Calculated properties

A15 trichromium silicide / SCAN / volume 11.3 A^3/atom [experimental value: volume = 11.81 Å³/atom (diffraction)]
modified-fluorite ruthenium(IV) oxide / PBEsol / volume 9.3 A^3/atom [experimental value: RuO2 (P42/mnm): volume = 10.45 Å³/atom (diffraction)]
demicheleite-(Br) (bismuth sulfide bromide) / PBE0 / volume 30.3 A^3/atom [experimental value: volume = 26.00 Å³/atom (diffraction)]
beryllium bromide (BeBr$_2$) [#72] / r2SCAN+D3 / volume 26.5 A^3/atom [experimental value: volume = 26.77 Å³/atom (diffraction)]
tetragonal spinel zinc manganite / rev-vdW-DF2 / volume 10.8 A^3/atom [experimental value: volume = 10.80 Å³/atom (diffraction)]
monoclinic double perovskite strontium yttrium niobate / revPBE / volume 14.6 A^3/atom [experimental value: volume = 14.05 Å³/atom (293 K, diffraction)]
GaMo4S8 [F-43m] / PBE+D3 / volume 17.4 A^3/atom [experimental value: volume = 17.77 Å³/atom (diffraction)]
Tl$_3$CuNb$_2$Se$_{12}$ [#14] / HSE06 (remark: it relaxed far from the starting structure) / volume 28.9 A^3/atom [experimental value: volume = 26.09 Å³/atom (175 K, diffraction)]
D024 HfPd3 [P63/mmc] / PET-MAD (a learned potential that was trained on r2SCAN), at its own relaxed structure and not DFT's / volume 15.7 A^3/atom [experimental value: volume = 15.57 Å³/atom (diffraction)]
α-hafnium / rVV10 / volume 22.7 A^3/atom [experimental value: volume = 22.35 Å³/atom (diffraction)]
Cs$_2$MgSn$_3$Se$_8$ [#19] / PBE0 / volume 36.8 A^3/atom [experimental value: volume = 33.29 Å³/atom (293 K, diffraction)]
antifluorite Mg2Ge [Fm-3m] / MACE-MPA-0 (a learned potential that was trained on PBE), at its own relaxed structure and not DFT's / volume 21.7 A^3/atom